Calculated properties

willemite-II silicon nitride, +1% axial strain in the [001] direction; GFN1-xTB (tight binding); calculated smallest valence-to-conduction band gap at the same k-point 4.825 eV [expt.: unstrained Si3N4 (c (cubic), Fd-3m): band gap = 4.8 eV]
barium carbonate (BaCO3) [C2/m]; HSE06@PBE; calculated smallest valence-to-conduction band gap at the same k-point 6.165 eV
TiO2 [P3221]; HSE06; calculated smallest valence-to-conduction band gap at the same k-point 5.149 eV [expt.: TiO2 (anatase, I41/amd): smallest direct gap = 3.98 eV (experiment quoted from earlier work)]
AgAsS2 [R-3]; HSE06@PBE; calculated smallest valence-to-conduction band gap at the same k-point 2.270 eV [expt.: AgAsS2 (phase not stated): smallest direct gap = 2.14 eV (293 K, photoconductivity spectral maximum)]
pre-perovskite lead titanate [I4/m]; SCAN; calculated smallest valence-to-conduction band gap at the same k-point 2.718 eV
Pb3TiF10 [Pmmm]; PBEsol0; calculated smallest valence-to-conduction band gap at the same k-point 4.047 eV
Y2TaNbO8 [P2], at 8 GPa; r²SCAN; calculated smallest valence-to-conduction band gap at the same k-point 4.240 eV
argutite (germanium dioxide); GW (G0W0@PBEsol); calculated smallest valence-to-conduction band gap at the same k-point 3.669 eV [expt.: band gap = 4.68 eV (rutile)]
Au2BiAsO8 [C2], +1% axial strain in the [100] direction; PW91; calculated smallest valence-to-conduction band gap at the same k-point 1.110 eV
chalcopyrite MgSiN2 [I-42d], at 5 GPa; HSE06@PBE; calculated smallest valence-to-conduction band gap at the same k-point 4.977 eV [expt.: MgSiN2 (Pna21): smallest direct gap = 6.35 eV (film, optical transmittance)]
InGa2P3 [I-4m2]; GLLB-SC; calculated smallest valence-to-conduction band gap at the same k-point 2.181 eV
cesium selenide (Cs2Se) [P21/c]; GW (G0W0@PBE); calculated smallest valence-to-conduction band gap at the same k-point 3.026 eV
KLiTa2O6 [C2], -1% (010) biaxial strain; LDA; calculated smallest valence-to-conduction band gap at the same k-point 4.236 eV
double perovskite Ba2ScNbO6 [Fm-3m], -1.6% (001) biaxial strain; PBEsol; calculated smallest valence-to-conduction band gap at the same k-point 2.721 eV
Ge3As4 [P-43m]; PBE; calculated smallest valence-to-conduction band gap at the same k-point 0.287 eV
ZnSnO3 [C2/m], +1% uniaxial strain along [010]; PBE; calculated smallest valence-to-conduction band gap at the same k-point 0.750 eV [expt.: unstrained ZnSnO3 (R-3): band gap = 3.7 eV (powder, optical absorption)]